Simulation summary

| Formula | Space group | System | Theory | Volume per atom [A^3/atom] | measured |
|---|---|---|---|---|---|
| SrLaAg₂Ga₂ | P-3m1 | - | PBEsol | 24.0 | - |
| SiBr₄ | I-42m | - | r²SCAN+rVV10 | 33.1 | SiBr4 (P21/c): volume = 33.91 Å³/atom (147 K, diffraction) |
| cubic GaN | - | (001) biaxial strain, ε = -2.4% | Stillinger-Weber (force field) | 11.2 | unstrained GaN (P63mc): volume = 11.52 Å³/atom (diffraction) |
| LuScV2O8 | I-4 | - | r2SCAN | 10.9 | - |
| SrMgAgSi₂ | I-4m2 | - | r²SCAN+D3(BJ)-ATM | 20.7 | - |
| ordered Mg₀.₅Zn₀.₅S | Pna2₁ | - | revPBE0 | 21.7 | - |
| SnSi₅ | I-4m2 | uniaxial strain ∥ [001]: +1.5% | r2SCAN | 22.4 | - |
| Y₂SnMoO₈ | I-4 | - | HSE06 | 12.4 | - |
| ordered Si₀.₅Ge₀.₅ | R-3m | (0001) biaxial strain, ε = +0.75% | GFN1-xTB (tight binding) | 23.3 | - |
| AlZrZnSn | Pmmm | - | r²SCAN+D3(BJ)-ATM | 18.4 | - |
| D022 VNi₃ | - | - | optPBE-vdW | 11.3 | volume = 11.14 Å³/atom (diffraction) |
| In3Al3Sb2As4 | P3m1 | at 3 GPa | r²SCAN+D4 | 26.3 | - |